DFT results

Within BEEF-vdW, ordered Mg<sub>0.4</sub>Cd<sub>0.6</sub>S<sub>0.6</sub>Se<sub>0.4</sub> in Cm, No. 8 is found to have a theoretical widest gap in the density of states around E<sub>F</sub> of 1.090 eV and a theoretical ε(lowest unoccupied) − ε(highest occupied) of 1.090 eV. Within LC-ωPBE, Ge10 Si1 Sn1 in P3m1, No. 156 is found to have a theoretical widest gap in the density of states around E<sub>F</sub> of 4.303 eV and a theoretical ε(lowest unoccupied) − ε(highest occupied) of 4.303 eV. Within r²SCAN+D3(BJ)-ATM, a gallium dopant on an aluminum site (site 3 of 3) in Al3 In4 P5 Sb2 in Cm, No. 8 (Ga doping level: 16.7%) is found to have a theoretical widest gap in the density of states around E<sub>F</sub> of 0.948 eV and a theoretical ε(lowest unoccupied) − ε(highest occupied) of 0.948 eV. rhombohedral perovskite lanthanum aluminate was studied in WC, where its theoretical widest gap in the density of states around E<sub>F</sub> equals 3.777 eV and its theoretical ε(lowest unoccupied) − ε(highest occupied) equals 3.777 eV. Experimentally, it has a band gap of 5.6 eV (single crystal, optical measurement). Within rev-vdW-DF2, AgAuS2 in P21/c is found to have a theoretical widest gap in the density of states around E<sub>F</sub> of 0.219 eV and a theoretical ε(lowest unoccupied) − ε(highest occupied) of 0.219 eV. An antimony dopant on a titanium site in titanium dioxide-II (1 out of 16) was studied in r2SCAN, where its theoretical widest gap in the density of states around E<sub>F</sub> equals 2.858 eV and its theoretical ε(lowest unoccupied) − ε(highest occupied) equals 0.000 eV. Experiment gives TiO2 (Pbcn) an optical gap of 3.18 eV (nanostructure, roughly, taken as an indirect gap, at an unstated temperature, by EELS and diffuse reflectance, on a nanocrystalline powder). Within WC, Cl6 Li1 Rb1 Te1 in P312, No. 149 is found to have a theoretical widest gap in the density of states around E<sub>F</sub> of 3.096 eV and a theoretical ε(lowest unoccupied) − ε(highest occupied) of 3.096 eV. A bismuth dopant on a selenium site in Ag1 La1 Se1 Te1 in R-3m, No. 166 (1 out of 8) was studied in r2SCAN, where its theoretical widest gap in the density of states around E<sub>F</sub> equals 0.684 eV and its theoretical ε(lowest unoccupied) − ε(highest occupied) equals 0.254 eV. A neutral cadmium self-interstitial in ordered Mg<sub>0.25</sub>Cd<sub>0.125</sub>Zn<sub>0.625</sub>O in R3m, No. 160 (48-atom supercell) was studied in BEEF-vdW, where its theoretical widest gap in the density of states around E<sub>F</sub> equals 0.781 eV and its theoretical ε(lowest unoccupied) − ε(highest occupied) equals 0.781 eV. Within AM05, Al3B3P4As2 in Cm is found to have a theoretical widest gap in the density of states around E<sub>F</sub> of 0.488 eV and a theoretical ε(lowest unoccupied) − ε(highest occupied) of 0.488 eV. A niobium dopant on a cadmium site in wurtzite cadmium selenide in P6<sub>3</sub>mc, No. 186 (Nb doping level: 5.56%) was studied in DSH (remark: doubtful), where its theoretical widest gap in the density of states around E<sub>F</sub> equals 0.967 eV. Experimentally, undoped CdSe (hexagonal, P63mc) has a band gap of 1.8 eV. Within HISS, a lead dopant on an indium site (site 5 of 7) in In7 P6 Sb1 in Cm, No. 8 (1 out of 21) is found to have a theoretical widest gap in the density of states around E<sub>F</sub> of 0.291 eV and a theoretical ε(lowest unoccupied) − ε(highest occupied) of 0.000 eV. Within HSE12, an indium dopant on a hafnium site in orthorhombic perovskite strontium hafnate in Pnma, No. 62 (1 out of 8) is found to have a theoretical widest gap in the density of states around E<sub>F</sub> of 5.672 eV, a theoretical ε(lowest unoccupied) − ε(highest occupied) of 0.000 eV, a total spin moment per cell of 1 μB and a highest spin moment of any atom of 0.157 μB. When SrHfO3 (Pnma) is measured, the band gap is 6.1 eV (film, spectroscopic ellipsometry). Within r²SCAN+D3(BJ)-ATM, the neutral carbon vacancy in aluminum monoxycarbide (Al<sub>2</sub>CO) in P-4m2, No. 115 (32-atom supercell) is found to have a theoretical widest gap in the density of states around E<sub>F</sub> of 0.506 eV and a theoretical ε(lowest unoccupied) − ε(highest occupied) of 0.000 eV. Within PBE0, a cobalt dopant on a silver site (site 2 of 2) in silver thiophosphate (Ag<sub>3</sub>PS<sub>4</sub>) in Pmn2<sub>1</sub>, No. 31 (1 out of 12) is found to have a theoretical widest gap in the density of states around E<sub>F</sub> of 2.386 eV, a theoretical ε(lowest unoccupied) − ε(highest occupied) of 2.386 eV, a total spin moment per cell of 2 μB and a highest spin moment of any atom of 1.903 μB. Experimentally, undoped Ag3PS4 (Pmn21) has an optical gap of 2.43 eV (at room temperature, by diffuse reflectance). Neutral antisite gallium on the aluminum sublattice in ordered In<sub>0.125</sub>Ga<sub>0.625</sub>Al<sub>0.25</sub>N in C222, No. 21 (32-atom supercell) was studied in HISS, where its theoretical widest gap in the density of states around E<sub>F</sub> equals 3.781 eV and its theoretical ε(lowest unoccupied) − ε(highest occupied) equals 3.781 eV. Within PBEsol, a bromine dopant on a selenium site (next to 4 Ca and 1 Sn) in Ca2 Se4 Sn1 in Pbam, No. 55 (1 out of 16) is found to have a theoretical widest gap in the density of states around E<sub>F</sub> of 0.611 eV and a theoretical ε(lowest unoccupied) − ε(highest occupied) of 0.000 eV. A neutral F interstitial in Sc2In2GaN5 in Immm (30-atom cell) was studied in vdW-DF3-opt1, where its theoretical widest gap in the density of states around E<sub>F</sub> equals 0.294 eV and its theoretical ε(lowest unoccupied) − ε(highest occupied) equals 0.000 eV. Within r²SCAN+D4, sillimanite (Al<sub>2</sub>SiO<sub>5</sub>) is found to have a theoretical widest gap in the density of states around E<sub>F</sub> of 6.012 eV and a theoretical ε(lowest unoccupied) − ε(highest occupied) of 6.012 eV. In experiments on Al2SiO5 (Pnma), the band gap is 9.1 eV (single crystal, XPS valence edge plus core-level electron energy loss onset). Within r2SCAN, a carbon dopant on a nitrogen site (next to 3 Al and 1 In) in ordered In<sub>0.2</sub>Al<sub>0.8</sub>N in I-4, No. 82 (1 out of 20) is found to have a theoretical widest gap in the density of states around E<sub>F</sub> of 2.024 eV and a theoretical ε(lowest unoccupied) − ε(highest occupied) of 0.712 eV. Experimentally, In0.2Al0.8N (alloy, P63mc) has a band gap of 4.24 eV (film, along c, 300 K, spectroscopic ellipsometry). Within HSE06, the neutral silver vacancy in Ag1 S2 Y1 in C2/m, No. 12 (32-atom supercell) is found to have a theoretical widest gap in the density of states around E<sub>F</sub> of 3.028 eV and a theoretical ε(lowest unoccupied) − ε(highest occupied) of 0.000 eV. Within HSE06, an arsenic dopant on a tellurium site in Al1 Cu1 S1 Te1 in Cc, No. 9 (1 out of 10) is found to have a theoretical widest gap in the density of states around E<sub>F</sub> of 1.896 eV, a theoretical ε(lowest unoccupied) − ε(highest occupied) of 0.385 eV, a total spin moment per cell of 1 μB and a highest spin moment of any atom of 0.218 μB. Within HSE06, a lithium dopant on a magnesium site (site 2 of 2) in Mg2 S7 Zn5 in R3m, No. 160 (1 out of 6) is found to have a theoretical widest gap in the density of states around E<sub>F</sub> of 3.542 eV and a theoretical ε(lowest unoccupied) − ε(highest occupied) of 0.000 eV. F5 O1 Sn2 in C2/m, No. 12 was studied in mBEEF, where its theoretical widest gap in the density of states around E<sub>F</sub> equals 2.592 eV and its theoretical ε(lowest unoccupied) − ε(highest occupied) equals 2.592 eV. Bi2 Mn1 O6 Zn1 in R3, No. 146 was studied in MN12-SX, where its theoretical widest gap in the density of states around E<sub>F</sub> equals 2.329 eV, its theoretical ε(lowest unoccupied) − ε(highest occupied) equals 2.329 eV and its highest spin moment of any atom equals 3.081 μB. The neutral fluorine vacancy (site 1 of 3) in Ba1 F8 Mo2 in Immm, No. 71 (33-atom supercell) was studied in mBEEF (remark: not the ground state), where its theoretical widest gap in the density of states around E<sub>F</sub> equals 1.260 eV and its theoretical ε(lowest unoccupied) − ε(highest occupied) equals 1.260 eV. The neutral bromine vacancy (5-fold site) in Br3 Cu2 Rb1 in Cmcm, No. 63 (24-atom supercell) was studied in HSE06 (remark: doubtful), where its theoretical widest gap in the density of states around E<sub>F</sub> equals 1.434 eV. Within HSE06, Hg3 S2 Se1 in Cm, No. 8 is found to have a theoretical widest gap in the density of states around E<sub>F</sub> of 0.252 eV and a theoretical ε(lowest unoccupied) − ε(highest occupied) of 0.252 eV. A neutral Mg vacancy in RbMgSb in P4/nmm (48-atom cell) was studied in EV93, where its theoretical widest gap in the density of states around E<sub>F</sub> equals 1.222 eV and its theoretical ε(lowest unoccupied) − ε(highest occupied) equals 0.000 eV. Ag substituting for Cu in SrCu2B2O6 in I4/mcm (1 in 8) was studied in HSE06 (remark: not the ground state; doubtful), where its theoretical widest gap in the density of states around E<sub>F</sub> equals 2.364 eV. A sulfur dopant on a selenium site in Fr1 Hg1 Li1 Se2 in I-4m2, No. 119 (1 out of 10) was studied in PBEsol, where its theoretical widest gap in the density of states around E<sub>F</sub> equals 0.789 eV and its theoretical ε(lowest unoccupied) − ε(highest occupied) equals 0.789 eV. Within mBEEF, M'-LuTaO4 in P2/c is found to have a theoretical widest gap in the density of states around E<sub>F</sub> of 4.464 eV and a theoretical ε(lowest unoccupied) − ε(highest occupied) of 4.464 eV.